Computed values

Crystal & Symmetry & Case & measured & Functional & Remark & Result \\
\hline
(100)-oriented Pb3SSeTe surface & C2/m, No. 12 & 13.0 Å slab & - & optB86b-vdW & - & electron affinity 3.9 eV \\
MgZr2 & C2/m & (10-11) surface, 5.5 Å film & - & r2SCAN+SOC & - & density of states within about 0.2 eV of the Fermi level 0.865 states/eV per atom \\
NbTaO$_{5}$ & P2$_{1}$/m & (010) facet, t$_{film}$ = 9.6 Å & - & vdW-DF-cx & - & electron affinity 4.2 eV \\
MoWNbTa & Cmm2 & neutral $\mathrm{V_{Nb}}$ defect, 36-atom supercell & - & r2SCAN meta-GGA & - & density of states within about 0.4 eV of the Fermi level 0.715 states/eV per atom \\
BiCaKI$_{6}$ & P312 & (11$\bar{2}$0) facet, t$_{film}$ = 11.8 Å & - & HSE06 hybrid DFT & - & ionization potential 6.8 eV \\
Y$_{6}$As$_{5}$Bi & C2/m & - & - & r2SCAN meta-GGA & - & volume 26 Å³/atom \\
GaBa$_{5}$ & P4/mmm & - & - & r2SCAN+SOC & - & computed band gap 0.0 eV \\
MoSTe & Pnma & $\mathrm{N_{S}}$ defect, sublattice concentration 1/8 & - & HSE06+D3(BJ) & doubtful & net spin moment of the cell 0.000 μB; largest spin moment on one atom 0.000 μB \\
face-centered cubic elemental silver & - & - & band gap 0 eV (a metal, no gap) & HSE06 hybrid DFT & - & computed band gap 0.0 eV \\
NiFe$_{4}$CuO$_{8}$ & C2/m & $\mathrm{Mn_{Fe}}$ defect (4-fold site), dopant: Mn, 25% & - & GGA-PBEsol & doubtful: the moment doesn't fit the electron count, so bands are partly filled on this k-mesh & density of states within about 0.4 eV of the Fermi level 0.701 states/eV per atom; spin polarisation near the Fermi level -27.88 %; net spin moment of the cell 8.493 μB; largest spin moment on one atom 3.259 μB \\
In3PAs2 & Imm2 & (100) surface, 6.4 Å film & - & HSE06 hybrid DFT & - & ionization potential 5.4 eV \\
LaO3 & Cmcm & - & - & r2SCAN+D3(BJ)-ATM & - & density of states within about 0.2 eV of the Fermi level 0.160 states/eV per atom \\
Y2CuAl3 & P63/mmc & - & - & HSE06 hybrid DFT & - & density of states within about 0.4 eV of the Fermi level 0.477 states/eV per atom \\
Cu$_{3}$Au$_{13}$ & Amm2 & neutral $\mathrm{V_{Au}}$ defect (site 2 of 7), 32-atom supercell & - & GGA-PBEsol & - & density of states within about 0.4 eV of the Fermi level 0.281 states/eV per atom \\
HfSeH$_{2}$ & R3m & neutral $\mathrm{V_{Hf}}$ defect, 32-atom supercell & - & GGA-PBEsol & doubtful & net spin moment of the cell 0.444 μB; largest spin moment on one atom 0.113 μB \\
V2MnRu3 & P4/mmm & - & - & HSE06 hybrid DFT & not the ground state; doubtful: it includes the strain energy of another functional's geometry & formation energy -0.4 eV/atom \\
Ga3Al2N2P3 & Cm & neutral Ga vacancy (site 2 of 3), 30-atom cell & - & r2SCAN meta-GGA & - & largest shift of a host atom 0.387 Å \\
ZnMg$_{2}$SSe$_{2}$ & Cmc2$_{1}$ & - & - & DD-PBE0 & - & computed widest gap near the Fermi level 3.996 eV; computed gap between filled and empty levels 3.996 eV \\
Hg$_{2}$STe & I$\bar{4}$2d & (110) facet, t$_{film}$ = 8.8 Å & - & HSE06 hybrid DFT & - & electron affinity 4.2 eV \\
Au$_{5}$Pd$_{4}$Sc & P$\bar{1}$ & (001) facet, t$_{film}$ = 6.1 Å & - & r2SCAN meta-GGA & - & work function 5.0 eV \\
CrAsTe & P213 & - & - & PET-OMat-S (machine-learned potential) & - & shear modulus (Hill average) 42.54 GPa; Young's modulus (Hill average) 106.2 GPa; elastic constant C11 140.1 GPa; elastic constant C12 35.51 GPa; elastic constant C44 37.03 GPa; Poisson's ratio (Hill average) 0.248 \\
LaPt2Zn4 & P42/mnm & (001) surface, 10.5 Å film & - & PET-OMat-S (machine-learned potential) & - & surface energy 1.0 J/m2 \\
SnSiGe$_{2}$ & P1 & neutral $\mathrm{Sn_{Si}}$ defect (site 4 of 4), 32-atom cell, chemical potentials of the pure elements & - & PET-OMat-S (machine-learned potential) & - & formation energy 0.1 eV \\
Y$_{4}$Se$_{3}$O$_{2}$ & C2/m & - & - & r2SCAN meta-GGA & - & density of states within about 0.4 eV of the Fermi level 0.311 states/eV per atom \\